In experiments on unstrained HfO2 (monoclinic, P21/c), the smallest direct gap is 5.61 eV (powder, 300 K, diffuse reflectance). TM gives rutile HfO$_{2}$ (+1% (001) biaxial strain) a computed minimum direct band gap of 3.917 eV.